Computed values

At the PBE level, tetragonal TaP (I41md) shows a bulk modulus of 205 GPa. Experiment gives TaP (I41md) a bulk modulus of 225 GPa (synchrotron XRD in a diamond anvil cell).
At the PBE level, tetragonal Li4NbO4 (I4/m) (at 16 gigapascals) shows a calculated band gap of 0.0 eV.
At the r2SCAN level, MoReS4 (P-6m2) shows a density of states within about 0.2 eV of the Fermi level of 0.597 states/eV per atom.
According to PBEsol, orthorhombic K2TaNbO6 (Pmm2) has a calculated smallest direct gap of 2.017 eV.
According to HSE06, cubic perovskite KNiF3 (+1.5% biaxial strain parallel to (001)) has a calculated band gap of 6.1 eV. When unstrained KNiF3 (cubic perovskite, Pm-3m) is measured, the band gap is 6.2 eV (approximate value).
According to PBE, tetragonal NiHgZn2 (P4/mmm) has a lowest optical phonon at the zone centre (negative if imaginary) of 20.95 cm⁻¹.
At the LDA (VWN) level, rhombohedral PbCdSSe (R3m) (at 2 gigapascals) shows a mean electron mass of 0.20 electron masses.
At the LAK level, rhombohedral Sc3InN4 (R-3m) (+1.6% biaxial strain parallel to (0001)) shows a calculated band gap of 1.3 eV.
According to PBE, orthorhombic RuPtCu2Al8 (C222) ((001) biaxial strain, ε∥ = -2.25%, ε⊥ = 0) has a calculated band gap of 0.0 eV.
According to r2SCAN, monoclinic Si2GeSn (Pm) has a volume of 24 Å³ per atom.
According to PBEsol, tetragonal ScCuZr2O6 (I-42m) (remark: doubtful) has a hole mass (harmonic mean over directions) of 2.899 m_e.
According to PBE+D4, hexagonal Ga2TeSe (P-6m2) (P-6m2 configuration, 35% heteroatomic pairs) (remark: doubtful: it includes the strain energy of another functional's geometry) has an energy relative to the P-6m2 order with 30% unlike pairs of 0.492 meV/atom.
According to PBEsol, ZrGeSi2O8 (C2/m) (at 8 GPa) has a calculated smallest direct gap of 3.057 eV.
At the PBE level, Ga3Nb3N8 (Pm) shows a shortest distance from Ga to its first shell of neighbours of 1.911 Å and a longest distance from Ga to its first shell of neighbours of 2.010 Å.
According to PBE+U, MgCo3Cr8O16 (P-4m2) has a calculated gap between filled and empty bands at the mesh's k-points, which can be wider than the band gap (0 if under 0.1 eV) of 2.54 eV.
At the PBEsol level, hexagonal Cr4ZnSnC2 (P-6m2) shows a density of states within about 0.2 eV of the Fermi level of 0.942 states/eV per atom, a spin polarisation near the Fermi level of -3.15 % and a largest spin moment on one atom of 0.586 μB.
At the SevenNet-0 (machine-learned potential) level, orthorhombic YReRu2Si2 (Cmmm) (under uniaxial strain of -2% in the [100] direction) shows a volume of 16 Å³ per atom.
At the PET-OMat-S (machine-learned potential) level, rhombohedral Ru4C3Si (R3) shows a volume of 12 Å³ per atom.
According to PBE+D3(BJ), cubic CsBr (Pm-3m) (fixed CsCl cell) has a bulk modulus of 26 GPa. Measurements on unstrained CsBr (Pm-3m) find a bulk modulus of 16.7 GPa.
According to PBEsol, cubic MgSc2S4 (Fd-3m) (starting from the I41/amd structure) has an energy of formation of -1.8 eV per atom.
According to GW (G0W0@PBE), cubic BaBr2 (Fm-3m) (fixed BaCl2 cell) has a calculated band gap of 6.9 eV.
According to PBEsol, monoclinic AlB3N3P (Cm) (+3% biaxial strain parallel to (001)) has a lattice constant a of 12.58 Å, a lattice constant b of 2.871 Å, a lattice constant c of 4.851 Å, a density of 2.657 g/cm³, a mean distance to the nearest neighbour of 1.585 Å and a shortest distance from N to its first shell of neighbours of 1.396 Å.
According to r2SCAN, monoclinic MoW3S6Se2 (Cm) (under uniaxial strain of +1.6% in the [001] direction) (remark: doubtful) has a mean electron mass of 0.54 electron masses.
At the PET-OMat-S (machine-learned potential) level, monoclinic HfTiO4 (Pc) ((010) biaxial strain, ε∥ = -1.5%, ε⊥ = 0) shows an energy relative to the unstrained cell of 8.207 meV/atom and a mean in-plane stress, positive in tension of -8.268 GPa.